Computed values

We ran PET-OMat-S (machine-learned potential) on Cd5Se2Te3 in I-4m2 (at 2 GPa) and found that its mean atomic volume is 32.1 A^3/atom.
When LiH (Fm-3m) is measured, the volume is 8.16 Å³/atom (diffraction). We ran DFT (PBE) on LiH in P6₃/mmc and found that its mean atomic volume is 9.5 A^3/atom.
We ran DFT (PBEsol) on Hf2WTi2C5 in R3m (+1.5% uniaxial strain along [1-100]) and found that its mean transverse normal strain is -0.314 %.
We ran DFT (r2SCAN) on HfNi₃ in R-3m and found that its mean atomic volume is 12.6 A^3/atom.